Simulation summary

crystal, symmetry, system, expt., theory, calculated band gap Eg [eV]
ordered Sc0.5In0.5N, P4/mmm, -1% uniaxial strain parallel to [100], -, DFT-HSE06, 1.67
Cd2HgS3, Imm2, -0.75% biaxial strain in the (001) plane, -, HSE06@PBE, 1.45
SnTe2, Fd-3m, "under biaxial strain of +3% in the (001) plane, other dimensions fixed", -, PBE+D3(BJ), 0.00
ordered CdS0.75Se0.25, Pmm2, -, -, PBEsol0, 2.18
Zr3Si3N8, P-6, -, -, DFT-PBEsol, 2.05
ScNbO4, P-4m2, -, "ScNbO4 (monoclinic wolframite-type, P2/c): band gap 4.8 eV (powder, UV-vis diffuse reflectance)", DFT-PBE, 1.89
Nb3Sb, Pm-3n, "+2% uniaxial strain along [110], other dimensions held", "unstrained Nb3Sb (A15, Pm-3n): band gap 0 eV (a metal, no gap)", RPBE, 0.00
ferroelectric LiNbO3, R3c, +0.5% uniaxial strain along [1-100], unstrained LiNbO3 (R3c): band gap 4.0 eV (approximate value), DFT-PBE, 3.50
ordered Mg0.5Cd0.25Zn0.25O, Pm, shear strain of +2.25% between the [001] and [010] directions, -, DFT-PBEsol, 1.08
InGaAlP3, P3m1, (0001)-plane biaxial strain: +1%, -, HSEsol, 1.83
In3Cu5O4, Cm, at 2.5 GPa, -, DFT-r2SCAN, 0.00
Pb2Nb2O7 pyrochlore, -, -, -, HSE06@PBE, 2.52
ordered Ga0.75Al0.25N, Pm, -, "Ga0.75Al0.25N (alloy, P63mc): band gap 3.95 eV (film, 106 nm, 300 K, spectroscopic ellipsometry)", vdW-DF-C09, 2.47
TiSn3S8, R-3m, (0001)-plane biaxial strain: +0.75%, -, GLLB-SC, 1.33
SiO2, P6222, +3% uniaxial strain along [0001], "unstrained SiO2 (α-quartz, P3121): band gap 8.9 eV", GW (G0W0@PBE), 8.64
ZrHfCN, Cm, "under biaxial strain of +3% in the (010) plane, other dimensions fixed", -, revPBE, 0.00